Simulation summary

orthorhombic ordered Cd0.6Zn0.4Se0.4Te0.6 [Imm2, orthorhombic], -2% biaxial strain in the (010) plane
functional: HLE16
calculated bandgap: 1.51 eV

rhombohedral Li3SbS3Te [R3m, rhombohedral]
functional: DSH
calculated Eg^dir: 3.856 eV

tetragonal Ta2Se [P4/nmm, tetragonal]
functional: rVV10
lowest optical-branch frequency at the BZ center (negative for an imaginary mode): 43.42 cm^-1

cubic VFeSb, at 2.5 GPa
functional: PBEsol
remark: without LO-TO splitting
highest-frequency Γ mode without LO–TO splitting: 290 cm^-1

orthorhombic Mn2FeNi [Pmm2, orthorhombic]
functional: MEAM (force field)
maximum zone-centre vibrational frequency of the computational cell: 249.8 cm^-1
excess enthalpy over a mechanical mixture of Pmmn MnFe and Pmmn MnNi: -17.16 meV per atom

hexagonal Co6SiGe2 [P-62m, hexagonal]
functional: WC
remark: doubtful: it includes the strain energy of another functional's geometry
enthalpy of formation: -0.20 eV per atom

hexagonal Ta3C2S [P63/mmc, hexagonal]
functional: PBEsol
intrinsic resistivity at 300 K: 32.8 μΩ-cm

cubic SrLaInSn [F-43m, cubic]
functional: PBEsol
B0: 44 GPa

cubic Ti3Sn [Pm-3n, cubic]
functional: PBEsol
enthalpy of formation: -0.35 eV per atom

tetragonal Ba2ZnAl7 [P-4m2, tetragonal]
functional: HSE06
remark: without LO-TO splitting
highest-frequency Γ mode without LO–TO splitting: 344 cm^-1

B2 ScCu [Pm-3m, cubic]
functional: LDA
electronic density of states near the Fermi level (within about 0.4 eV): 0.821 states/eV per atom

TiV [Cmmm], on the lattice of TiNb
functional: HSE06
calculated bandgap: 0.00 eV

AlInGaBAs4 [Pm]
functional: HSE06
maximum zone-centre vibrational frequency of the computational cell: 583.5 cm^-1
excess enthalpy over a mechanical mixture of Pmm2 In2GaBAs4 and Pmm2 Al2GaBAs4: 3.887 meV per atom

Cs2AgSbCl6 double perovskite
functional: MACE-MPA-0 (machine-learned potential)
average volume per atom: 32.4 Å^3/atom
measured: volume 30.32 Å³/atom (213 K, diffraction)

WTaAl2 [Cmmm]
functional: PBEsol
average volume per atom: 15.7 Å^3/atom

Cu3Ni3Sn2 [Fmmm], -1.5% biaxial strain in the (100) plane
functional: WC
electronic density of states near the Fermi level (within about 0.2 eV): 0.547 states/eV per atom